{"formula": "cubic Pt3Al intermetallic", "sg": "Pm-3m", "case": "(110) biaxial strain, ε = -0.8%", "xc": "CHGNet 0.3.0 (machine-learned potential)", "lowest optical phonon at the zone centre (negative if imaginary) [cm⁻¹]": 46.16}
{"formula": "cubic Laves phase ZrCr2", "xc": "SG4", "volume [Å³/atom]": 14.7, "expt.": "volume = 15.65 Å³/atom (diffraction)"}
{"formula": "cubic LiHfPtTl intermetallic", "sg": "F-43m", "xc": "PBEsol", "hole mass (harmonic mean over directions) [m_e]": 0.484, "shear modulus (Hill average) [GPa]": 58.14, "Young's modulus (Hill average) [GPa]": 152.4, "elastic constant C11 [GPa]": 174.3, "elastic constant C12 [GPa]": 114.5}
{"formula": "tetragonal AgCd2InS4 (silver cadmium indium sulfide)", "sg": "I-42m", "case": "fixed AgZn2InS4 cell", "xc": "PBEsol", "calculated smallest direct gap [eV]": 0.825}
{"formula": "SiP", "sg": "P-3m1", "case": "+1% biaxial strain in the (0001) plane", "xc": "PET-OMat-S+D3(BJ) (machine-learned potential)", "mean lattice thermal conductivity at 300 K [W/(m K)]": 54.28, "lattice thermal conductivity across the c axis at 300 K [W/(m K)]": 78.62, "lattice thermal conductivity along the c axis at 300 K [W/(m K)]": 5.597, "mean lattice thermal conductivity at 300 K with a single isotope of each element [W/(m K)]": 55.63}
{"formula": "monoclinic WO3", "sg": "P21/c", "case": "uniaxial strain ε = -2% along [100]", "xc": "r2SCAN", "remark": "without LO-TO splitting", "top optical phonon [cm-1]": 1073}
{"formula": "AlB2-type ZrB2", "case": "+1.5% [0001]/[1-100] shear strain", "xc": "PET-MAD-S 1.6 (machine-learned potential)", "remark": "without LO-TO splitting", "top optical phonon [cm-1]": 683}
{"formula": "tetragonal BaCuInSi2 (barium copper indium silicide)", "sg": "I-4m2", "case": "fixed BaCuAlSi2 cell", "xc": "MS-B86bl", "density of states within about 0.2 eV of the Fermi level [states/eV per atom]": 0.193}
{"formula": "tetragonal BaCa4Cd intermetallic", "sg": "P4/mmm", "case": "(001) biaxial strain, ε = +3%", "xc": "r2SCAN", "lowest optical phonon at the zone centre (negative if imaginary) [cm⁻¹]": 39.94}
{"formula": "tetragonal MoCu intermetallic", "sg": "P4/mmm", "xc": "v2-sregTM", "density of states within about 0.2 eV of the Fermi level [states/eV per atom]": 0.704, "mean Fermi velocity [10⁵ m/s]": 5.717}
{"formula": "CuPt-type PdAg", "xc": "r2SCAN", "density of states within about 0.4 eV of the Fermi level [states/eV per atom]": 0.454}
{"formula": "orthorhombic BaCaZnBiAs", "sg": "Cmc21", "xc": "HISS", "volume [Å³/atom]": 30.2}
{"formula": "Ba2Bi2O2Te3", "sg": "C2/m", "xc": "SevenNet-0 (machine-learned potential)", "highest zone-centre vibration of the computed cell [cm⁻¹]": 472.9}
{"formula": "hexagonal LaCuSi (lanthanum copper silicide)", "sg": "P-6m2", "xc": "HSE06", "density of states within about 0.2 eV of the Fermi level [states/eV per atom]": 0.512, "mean Fermi velocity [10⁵ m/s]": 2.850}
{"formula": "tetragonal LuSbTe", "sg": "I4/mmm", "xc": "rev-vdW-DF2", "volume [Å³/atom]": 27.6}
{"formula": "hexagonal KInO2 (potassium indium oxide)", "sg": "P63/mmc", "case": "(11-20) biaxial strain, ε = +1%", "xc": "HSE06", "calculated smallest direct gap [eV]": 3.697, "energy relative to the unstrained cell [meV/atom]": 1.702, "mean in-plane stress, positive in tension [GPa]": 1.857}
{"formula": "La4CuZn", "sg": "P4/mmm", "xc": "PET-OMAD-S (machine-learned potential)", "remark": "doubtful: it relaxed to a cell whose proportions differ from the given one's by over 8%", "bulk modulus [GPa]": 34}
{"formula": "trigonal Sc2CF2", "sg": "P-3m1", "xc": "HLE17", "mean electron mass [m_e]": 0.81}
{"formula": "monoclinic Na2AuCuSe2 (sodium gold copper selenide)", "sg": "C2/m", "xc": "PBEsol", "energy of formation [eV/atom]": -0.51}
{"formula": "cubic ordered Hf0.5Ti0.5Mn2", "sg": "F-43m", "xc": "PET-OMat-S (machine-learned potential)", "lowest optical phonon at the zone centre (negative if imaginary) [cm⁻¹]": 141.8}
{"formula": "rhombohedral InSbO3", "sg": "R3m", "case": "at 3 GPa", "xc": "r2SCAN", "lowest optical phonon at the zone centre (negative if imaginary) [cm⁻¹]": 157.9, "mean electronic relative permittivity": 4.166, "long-wavelength refractive index (mean over directions)": 2.041, "birefringence (extraordinary less ordinary index)": -0.077}
{"formula": "orthorhombic WAlSe3S", "sg": "Amm2", "xc": "r2SCAN", "remark": "doubtful: the cell and its end members may not have kept one structure", "energy of mixing from WAlS4 and WAlSe4 in the Cmmm structure [meV/atom]": -26.48}
{"formula": "rhombohedral SrZrO3 (strontium zirconium oxide)", "sg": "R3c", "xc": "DD-RSH-CAM", "calculated band gap [eV]": 6.71}
{"formula": "Co3N", "sg": "P6322", "case": "-0.75% biaxial strain in the (11-20) plane", "xc": "PET-OMat-S (machine-learned potential)", "volume [Å³/atom]": 9.6}
{"formula": "tetragonal CaRu2SiGe", "sg": "I4mm", "xc": "LAK", "energy of formation [eV/atom]": -0.65}
{"formula": "cubic Au", "sg": "Fm-3m", "case": "(111) biaxial strain, ε = +1.5%", "xc": "N12", "resistivity times mean free path, ρλ (in the basal plane) [10⁻¹⁶ Ω m²]": 8.594, "resistivity times mean free path, ρλ (along c) [10⁻¹⁶ Ω m²]": 8.484, "mean in-plane stress, positive in tension [GPa]": 1.822}
{"formula": "rhombohedral PdPtBr6 (palladium platinum bromide)", "sg": "R-3", "xc": "HSE06", "remark": "doubtful: a missing or small moment may come from starting with too little spin, or none", "lowest optical phonon at the zone centre (negative if imaginary) [cm⁻¹]": -39.25}
{"formula": "Mg4RhNi", "sg": "I422", "xc": "PBEsol", "shear modulus (Hill average) [GPa]": 32.11, "Young's modulus (Hill average) [GPa]": 83.21, "elastic constant C11 [GPa]": 98.30, "elastic constant C12 [GPa]": 67.84, "elastic constant C13 [GPa]": 39.21, "elastic constant C33 [GPa]": 121.6}
{"formula": "monoclinic NaAuPbSe2 (sodium gold lead selenide)", "sg": "P2/c", "xc": "MACE-MPA-0 (machine-learned potential)", "remark": "without LO-TO splitting", "top optical phonon [cm-1]": 217}
{"formula": "trigonal ordered Ga0.875Al0.125S", "sg": "P3m1", "xc": "rVV10", "lowest optical phonon at the zone centre (negative if imaginary) [cm⁻¹]": 15.35}
{"formula": "orthorhombic Al4NP3", "sg": "Amm2", "case": "at 4 GPa", "xc": "r2SCAN", "longest distance from Al to its first shell of neighbours [Å]": 2.257, "change in volume [%]": -3.563}
{"formula": "tetragonal InAl2P3 (indium aluminum phosphide)", "sg": "I-4m2", "xc": "DSH", "calculated smallest direct gap [eV]": 2.674}